{"compound": "Mg3Y3Zn2Al(10-10)", "space_group": "P-62m, #189", "system": "6.6 Å slab", "method": "HSE06", "average DOS within approximately ±0.2 eV of the Fermi level [states/eV per atom]": 0.757}
{"compound": "TiPdAu2(1 0 0)", "space_group": "Pmmn, #59", "system": "9.4 Å slab", "method": "GGA-PBEsol", "workfunction [eV]": 4.93}
{"compound": "Ga2TeSe", "space_group": "P6_3mc, #186", "system": "two-dimensional structure, 3-layer stack", "method": "GW (G₀W₀@r2SCAN)", "calculated band-gap energy [eV]": 1.84, "measured": "GaTe0.5Se0.5 (alloy, monoclinic, C2/m): band gap 1.8 eV (nanostructure, photoluminescence)"}
{"compound": "Fr2RbSb(0001)", "space_group": "P6_3/mmc, #194", "system": "12.0 Å slab", "method": "HSE06", "VBM depth below vacuum [eV]": 2.04}
{"compound": "Cd9Hg6Te2Se13", "space_group": "Cm", "system": "far pair", "method": "Stillinger-Weber (force field)", "pair interaction energy E_int (negative values indicate attraction) [eV]": -0.186}
{"compound": "Hf3Au5(1 1 0)", "space_group": "P4/mmm, #123", "system": "7.4 Å slab", "method": "r2SCAN+rVV10", "remark": "doubtful: it includes the strain energy of another functional's geometry", "γ_surf [J m⁻²]": 1.66}
{"compound": "Y3Ag2Al7", "space_group": "C2/m, #12", "system": "lead at the aluminum position (6-fold site), 1-in-21 replacement", "method": "PET-OMat-S (machine-learned potential)", "substitutional energy [eV]": 1.36}
{"compound": "HfZrCoNi", "space_group": "Amm2, #38", "method": "mBEEF", "remark": "doubtful: it includes the strain energy of another functional's geometry", "ΔEf [eV per atom]": -0.45}
{"compound": "Mg3La4", "space_group": "Cmmm", "method": "r2SCAN+SOC", "average DOS within approximately ±0.4 eV of the Fermi level [states/eV per atom]": 1.347}
{"compound": "Cu8Se", "space_group": "I4/mmm, #139", "method": "GGA-PBEsol", "remark": "without LO-TO splitting", "highest Γ-point phonon frequency [cm^-1]": 220}
{"compound": "ScZr2Au6(0 1 0)", "space_group": "C2/m, #12", "system": "7.7 Å slab", "method": "HISS", "workfunction [eV]": 4.57}
{"compound": "Ru3Cu8", "space_group": "C2/m, #12", "system": "silver at the ruthenium position (next to 11 Cu and 1 Ru), 1-in-9 replacement", "method": "r²SCAN", "average DOS within approximately ±0.4 eV of the Fermi level [states/eV per atom]": 0.918}
{"compound": "Y5NiAu4(1 0 1)", "space_group": "P4/mmm, #123", "system": "10.3 Å slab", "method": "HSE06", "workfunction [eV]": 3.56}
{"compound": "Mg2PdO4", "space_group": "Imma", "method": "r²SCAN", "a [Å]": 5.930, "lattice parameter b [Å]": 6.040, "cell length c [Å]": 8.520}
{"compound": "Ta2Si", "space_group": "Pnma, #62", "method": "PBEsol+SOC", "average DOS within approximately ±0.4 eV of the Fermi level [states/eV per atom]": 0.346}
{"compound": "NaLiTiF6", "space_group": "P312, #149", "method": "HSE06", "remark": "doubtful", "hole effective mass (harmonic mean over directions) [m0]": 3.110}